## rock-salt CdS (space group Fm-3m), +0.5% equibiaxial strain in (110)
r²SCAN results
remark: without LO-TO splitting
highest zone-center phonon: 139 cm-1
observed: CdS (F-43m): highest zone-centre phonon = 246 cm⁻¹ (film, 4.1 nm, 100 K, in situ resonant Raman)